Simulation summary

Sr3LaRuZnO8 (Amm2) was studied in r²SCAN, where its largest spin moment on one atom equals 2.011 μB.

Within r²SCAN, Mg2VO3 (Immm) (uniaxially strained by -2% along [010]) is found to have a largest spin moment on one atom of 2.511 μB, an energy relative to the unstrained cell of 4.353 meV/atom and a uniaxial stress, positive in tension of -7.384 GPa.

MnBr3 (R-3) (magnetic ordering: ferromagnetic) was studied in optPBE-vdW, where its largest spin moment on one atom equals 3.765 μB.

Within GGA-PBEsol, RbFeO6I (P312) is found to have a largest spin moment on one atom of 1.728 μB.

Within PBEsol+SOC, Ni2ZrSnO6 (R3) (magnetic ordering: ferromagnetic) is found to have a largest spin moment on one atom of 1.541 μB and a largest orbital moment on one atom, in size of 0.134 μB.

Within PBE+U, GdAu2ZnAl (Cmme) is found to have a largest spin moment on one atom of 6.960 μB.

NdBiSbO4Br (I4/mmm) (on the lattice of NdBiSbO4I) was studied in HSE, where its largest spin moment on one atom equals 2.829 μB.

Within rMGGAC, NiTa2O6 (P-421m) is found to have a largest spin moment on one atom of 1.734 μB. In the lab, NiTa2O6 (tri-rutile, P42/mnm) shows an ordered moment of 1.93 μB (for Ni, 2 K, neutron powder diffraction).

Within GGA-PBEsol, ZnCdMnNbO6 (P1) (magnetic ordering: ferromagnetic) is found to have a largest spin moment on one atom of 3.222 μB.

Within GGA-PBEsol, Li5IrO4 (C2/m) (remark: doubtful: two programs disagree under PBEsol) is found to have a largest spin moment on one atom of 1.264 μB.

Within HSE, H2Mn2O3 (P-3m1) (remark: not the ground state) is found to have a largest spin moment on one atom of 4.594 μB.

Within HSE, Pb2RuTaO6 (P4/mmm) is found to have a largest spin moment on one atom of 0.769 μB.